{"formula": "Li2O", "sg": "No. 225", "case": "under biaxial strain of -1% in the (111) plane", "xc": "PET-MAD-S 1.6 (machine-learned potential)", "volume per atom [Å³ per atom]": 7.8, "measured": "unstrained Li2O (Fm-3m): volume = 8.26 Å³/atom (diffraction)"}
{"formula": "Na2TaNbO6", "sg": "No. 5", "xc": "MACE-MPA-0 (machine-learned potential)", "volume per atom [Å³ per atom]": 14.1}
{"formula": "Ti2ZrCN2", "sg": "I4/mmm", "case": "-4.5% biaxial strain in the (110) plane", "xc": "PBEsol", "volume per atom [Å³ per atom]": 9.8}
{"formula": "SnS2", "sg": "No. 122", "xc": "PET-OMAD-S+D3(BJ) (machine-learned potential)", "volume per atom [Å³ per atom]": 24.5}
{"formula": "Pt2Ga3Sn", "sg": "No. 160", "xc": "PBE", "volume per atom [Å³ per atom]": 19.6}
{"formula": "Mn5Si3-type Zr5Si3", "sg": "No. 193", "xc": "vdW-DF-C09", "volume per atom [Å³ per atom]": 19.0, "measured": "volume = 18.71 Å³/atom (diffraction)"}
{"formula": "SnZnO2", "sg": "No. 99", "case": "at p = 1 GPa", "xc": "PBE+D3(BJ)", "volume per atom [Å³ per atom]": 15.4}
{"formula": "L10 FePd", "xc": "PBE", "volume per atom [Å³ per atom]": 13.8}
{"formula": "Pb2HfTiO6", "sg": "No. 123", "case": "starting from the P4/mmm structure", "xc": "PBE", "volume per atom [Å³ per atom]": 13.5}
{"formula": "ThCu2", "sg": "P6/mmm", "xc": "r2SCAN+rVV10", "volume per atom [Å³ per atom]": 18.9, "measured": "volume = 19.02 Å³/atom (diffraction)"}
{"formula": "MgZnO2", "sg": "R-3m", "case": "-1% uniaxial strain along [0001]", "xc": "LDA", "volume per atom [Å³ per atom]": 9.2}
{"formula": "B5P3As2", "sg": "No. 160", "case": "-3% uniaxial strain parallel to [0001]", "xc": "GFN1-xTB (tight binding)", "volume per atom [Å³ per atom]": 12.1}
{"formula": "NiRu", "sg": "No. 123", "xc": "PBEsol", "volume per atom [Å³ per atom]": 11.9}
{"formula": "NbTaAl4", "sg": "No. 74", "xc": "MACE-MPA-0 (machine-learned potential)", "volume per atom [Å³ per atom]": 16.1}
{"formula": "Y2Ga3AlN6", "sg": "No. 156", "xc": "PET-OMat-S (machine-learned potential)", "volume per atom [Å³ per atom]": 11.2}
{"formula": "SiGe", "sg": "Pmma", "case": "at 6 GPa", "xc": "SevenNet-l3i5 (machine-learned potential)", "volume per atom [Å³ per atom]": 20.6}
{"formula": "WSeS", "sg": "No. 187", "case": "under biaxial strain of -2.4% in the (0001) plane", "xc": "PBE+D3(BJ)", "volume per atom [Å³ per atom]": 17.9}
{"formula": "InAl3P2As2", "sg": "No. 6", "case": "under biaxial strain of +0.8% in the (001) plane", "xc": "GFN1-xTB (tight binding)", "volume per atom [Å³ per atom]": 22.8}
{"formula": "Mo2SSe3", "sg": "P3m1", "case": "+2.4% uniaxial strain along [0001]", "xc": "PBE+D3(BJ)", "volume per atom [Å³ per atom]": 19.4}
{"formula": "InB5As2Sb4", "sg": "No. 156", "xc": "r2SCAN", "volume per atom [Å³ per atom]": 18.9}
{"formula": "wurtzite InSb", "sg": "P63mc", "xc": "PET-OMat-S (machine-learned potential)", "volume per atom [Å³ per atom]": 36.5, "measured": "InSb (F-43m): volume = 33.85 Å³/atom (diffraction)"}
{"formula": "Pt3TeSe5", "sg": "P3m1", "case": "+0.8% biaxial strain in the (0001) plane", "xc": "rev-vdW-DF2", "volume per atom [Å³ per atom]": 21.3}
{"formula": "WMoS3Se", "sg": "No. 8", "xc": "GFN1-xTB (tight binding)", "remark": "doubtful: it relaxed to a cell whose proportions differ from the given one's by over 8%", "volume per atom [Å³ per atom]": 17.6}
{"formula": "Ta3Nb3C4N2", "sg": "Pm", "xc": "r2SCAN", "volume per atom [Å³ per atom]": 12.0}
{"formula": "Ga2SeS", "sg": "No. 187", "case": "-2.4% uniaxial strain parallel to [11-20]", "xc": "PBE+D3(BJ)", "volume per atom [Å³ per atom]": 22.8}
{"formula": "Fe2PtNi", "sg": "Cmmm", "case": "-3% biaxial strain in the (010) plane", "xc": "PBEsol", "volume per atom [Å³ per atom]": 11.9}
{"formula": "ScPbPI2", "sg": "No. 187", "xc": "r2SCAN+rVV10", "volume per atom [Å³ per atom]": 39.3}
{"formula": "Sr2CaTi2O7", "sg": "No. 107", "xc": "rigid-ion Morse (force field)", "volume per atom [Å³ per atom]": 12.7}
{"formula": "PdAuSn8", "sg": "No. 21", "xc": "PW91", "volume per atom [Å³ per atom]": 26.1}
{"formula": "Sc2Ga2Al3N7", "sg": "No. 8", "case": "under biaxial strain of -3.6% in the (001) plane", "xc": "PET-OMAD-S+D3(BJ) (machine-learned potential)", "volume per atom [Å³ per atom]": 8.8}
{"formula": "Ga3PAsSb", "sg": "No. 44", "xc": "PET-OMAD-S+D3(BJ) (machine-learned potential)", "volume per atom [Å³ per atom]": 22.8}
{"formula": "TiGeO4", "sg": "P-421m", "case": "-0.75% biaxial strain in the (001) plane", "xc": "rigid-ion Morse (force field)", "volume per atom [Å³ per atom]": 9.8}